First-principles data

| formula | space group | system | functional | remark | result | experiment |
|---|---|---|---|---|---|---|
| rhombohedral In$_7$NAs$_6$ | R3 | - | AK13 | doubtful: the gap is so narrow that the bands may be inverted | average electron effective mass 0.03 m0 | - |
| NaAlSbH | P63mc | - | PET-OMat-S (machine-learned potential) | without LO-TO splitting | highest optical phonon frequency at Γ 1610 cm-1 | - |
| tetragonal TiFe$_3$Al$_2$ | P4/mmm | - | PBEsol | without LO-TO splitting | highest optical phonon frequency at Γ 360 cm-1 | - |
| 2H-tantalum(IV) sulfide | P6$_3$/mmc | biaxial ε$_∥$ = -3%, (0001) plane | rev-vdW-DF2 | - | mean atomic volume 18 Å³ per atom | unstrained TaS2 (P63/mmc): volume 19.18 Å³/atom (diffraction) |
| Ba2CdH6 | P-3m1 | - | PBEsol | - | mean atomic volume 14 Å³ per atom | - |
| orthorhombic Zr$_2$N | Pnnm | - | PBEsol | - | unit-cell parameter a 5.355 Å; cell parameter along the b axis 5.382 Å; c 3.274 Å; density ρ 6.915 g/cm^3; average nearest-neighbor distance 2.249 Å | - |
| tetragonal ordered Mg$_{0.25}$Hg$_{0.75}$O | I4/mmm | - | PBEsol | - | minimum optical phonon frequency ω$_{min}$ at the Γ point (imaginary modes negative) 49.57 cm-1; reflectivity at 589 nm 26.73 %; index of refraction at 589 nm 2.822; extinction coefficient k at 589 nm 0.893; index of refraction at 193 nm 1.681; extinction coefficient k at 193 nm 0.833 | - |
| tetragonal B$_2$AsN | P-4m2 | - | vdW-DF3-opt2 | - | mean atomic volume 10 Å³ per atom | - |
| tetragonal Sr$_4$NBiO | I4mm | - | MACE-MPA-0+D3(BJ) (machine-learned potential) | - | heat of formation -1.2 eV atom⁻¹ | - |
| tetragonal MoPdNi$_2$Ge$_2$ | P4mm | - | r2SCAN | - | heat of formation -0.2 eV atom⁻¹ | - |
| rhombohedral Ba$_2$BiSbO$_6$ | - | biaxial ε$_∥$ = -1%, (0001) plane | r2SCAN | - | energy difference ΔE with respect to the unstrained lattice 2.213 meV atom⁻¹; average in-plane normal stress (+ tensile, − compressive) -2.256 GPa | - |
| monoclinic CaAuInGa | C2/m | under 4.5 GPa pressure | HSE12 | - | mean atomic volume 20 Å³ per atom | - |
| tetragonal ordered Sc$_{0.5}$Al$_{0.5}$N | I4$_1$/amd | biaxial ε$_∥$ = -1.5%, (110) plane | PBEsol | - | mean atomic volume 10 Å³ per atom | - |
| SrMgS2 | P4/mmm | - | PBEsol | - | hole conductivity effective mass (directional harmonic mean) 0.430 m0; Voigt–Reuss–Hill shear modulus 38.87 GPa; aggregate Young's modulus Y (VRH) 96.25 GPa; C$_{11}$ 110.6 GPa; C$_{12}$ 48.26 GPa | - |
| triclinic MnAs$_4$ | P-1 | - | SevenNet-l3i5 (machine-learned potential) | doubtful | Debye temperature (elastic) 276.3 K | - |
| tetragonal VW$_2$NbSi$_8$ | P4/mmm | - | r2SCAN | - | bulk resistivity at room temperature 17 micro-ohm cm | - |